Calculated properties

[DFT-r2SCAN] AgIn (Pm-3m, no. 221): formation energy per atom = 0.1 eV/atom
[rSCAN] Nb3Mo3PtAl (Pmm2, no. 25) (remark: doubtful: it includes the strain energy of another functional's geometry): formation energy per atom = -0.3 eV/atom
[rev-vdW-DF2] PtTe2 (P-3m1), +2% biaxial strain in the (10-10) plane, other dimensions held (remark: without LO-TO splitting): ω_max(Γ) = 161 1/cm
[DFT (LDA)] Cs2Pb2Cl3Br3 (Cm, no. 8): calculated E_g^dir = 1.506 eV [experiment: CsPbBr1.5Cl1.5 (alloy, Pnma): band gap 2.72 eV]
[DFT-PBE] Zr4CdAlC2 (P-6m2, no. 187): cell length a = 3.321 Å, unit-cell parameter c = 14.96 Å, calculated density = 6.139 g/cm3, mean distance to the closest neighbouring atom = 2.502 Å, minimum distance from Cd to its nearest neighbors = 3.220 Å, maximum distance from Cd to its first-shell neighbors = 3.321 Å
[HSE06@PBE] Li8HfO6 (R-3, no. 148), under 3 GPa: calculated energy band gap = 7.4 eV
[DFT (LDA)] MnFeGe2 (P21), +0.8% uniaxial strain along [100]: calculated energy band gap = 0.0 eV
[HSE06@PBE] InGa2AlO6 (R3, no. 146): calculated energy band gap = 4.1 eV
[DFT-PBEsol] CdBr2, sheet, on the lattice of CdCl2: calculated E_g^dir = 3.311 eV
[DFT-PBEsol] Mg3SSe2 (I-4m2, no. 119) (remark: doubtful): orientationally averaged effective hole mass (harmonic average) = 0.589 m0
[MACE-MPA-0 (machine-learned potential)] Fe3GaO6 (R3, no. 146): Hill-averaged shear modulus G_H = 62.11 GPa, E_VRH = 164.2 GPa, elastic tensor component C11 = 253.3 GPa, elastic tensor component C12 = 123.3 GPa, elastic tensor component C13 = 97.90 GPa, elastic tensor component C33 = 240.0 GPa
[DFT (LDA)] Ru2Cl3Br3 (Amm2, no. 38) (remark: doubtful: it includes the strain energy of another functional's geometry): formation energy per atom = -0.7 eV/atom
[DFT-PBE] LiIrIn2 (Fm-3m, no. 225): V/N = 17 A^3/atom [experiment: volume 16.88 Å³/atom (diffraction)]
[PET-OMat-S (machine-learned potential)] MgCdZn2O4 (Amm2, no. 38): V/N = 14 A^3/atom
[GW (G0W0@LDA)] lithium niobate (LiNbO3) (Pm-3m, no. 221): calculated E_g^dir = 3.734 eV [experiment: LiNbO3 (R3c): smallest direct gap 4.0 eV (single crystal, 298 K, direct transition)]
[DFT-PBE] HfSnO4 (P-4m2): calculated energy band gap = 1.9 eV
[DFT-PBEsol] TaSi (Cmmm, no. 65): near-Fermi-level density of states (DOS, window half-width ≈ 0.2 eV) = 0.410 states/eV per atom, mean Fermi speed = 8.325 10⁵ m/s
[DFT-PBE] tantala (Ta2O5) (Pmmn, no. 59): cell length a = 3.870 Å, lattice parameter b = 13.13 Å, unit-cell parameter c = 3.905 Å, calculated density = 7.398 g/cm3, mean distance to the closest neighbouring atom = 1.923 Å [experiment: Ta2O5 (phase not stated): density 7.8 g/cm³]
[DFT-PBEsol] CdMgTe2 (P3m1, no. 156), (0001)-plane biaxial strain: +1.6%, cell clamped out of plane: calculated E_g^dir = 1.189 eV
[MACE-MPA-0 (machine-learned potential)] Sr2BiNbO6 (P4/mmm, no. 123): V/N = 16 A^3/atom
[DFT-PBEsol] Y2MgSnO6 (P4/mmm): V/N = 12 A^3/atom
[r²SCAN+D3(BJ)] tellurium diiodide (TeI2) (P42/mnm, no. 136), constrained to the SeI2 lattice: mean distance to the closest neighbouring atom = 2.962 Å, mean distance d_avg of the 4 nearest atoms from the Te site = 2.962 Å
[rev-vdW-DF2] TaMoS2Te2 (P-6m2), -0.8% uniaxial strain along [0001]: near-Fermi-level density of states (DOS, window half-width ≈ 0.2 eV) = 0.737 states/eV per atom, E_strained − E_unstrained = 0.372 meV/atom, tension-positive uniaxial stress = -0.459 GPa
[DFT-PBE] zirconium germanate (ZrGeO4) (I-4m2, no. 119): CBM effective mass = 0.62 m0